* Ni15CuAl4 in P4/mmm: r²SCAN magnetization 0.30 T, DOS spin polarization at EF -61 %
* Mn3Co20B6 in Fm-3m: r²SCAN magnetization 1.54 T, DOS spin polarization at EF -36 % [measured: Mn3Co20B6 (alloy, Fm-3m): saturation moment per atom 0.6931 μB (6 K, SQUID magnetometry)]
* Y2Rh in C2/m: r²SCAN magnetization 0.049 T, DOS spin polarization at EF 1 %
* trigonal Ce2Na4Br9 in P-3c1: r²SCAN+U magnetization 0.071 T
* TlCrBr3 in Pm-3m: r²SCAN+U+rVV10 magnetization 0.33 T, DOS spin polarization at EF 100 %
* orthorhombic cobalt dioxide in Pnnm: r²SCAN+U magnetization 0.47 T, DOS spin polarization at EF -100 %
* Ti12PtSn3 in Pmmm: r²SCAN magnetization 0.037 T, DOS spin polarization at EF 9 %
* monoclinic CrRb2CsCl8 in P2/m: r²SCAN+U+rVV10 magnetization 0.007 T, DOS spin polarization at EF 1 %
* monoclinic InRhBa4 in C2/c: r²SCAN magnetization 0.005 T, DOS spin polarization at EF 39 %
* monoclinic PaSrTl2Br8 in P2/m: r²SCAN+rVV10 magnetization 0.025 T
* La6AgGa2 in Immm: r²SCAN magnetization 0.046 T, DOS spin polarization at EF 20 %
* orthorhombic PbMgEu in Pnma: r²SCAN magnetization 0.94 T, DOS spin polarization at EF 86 %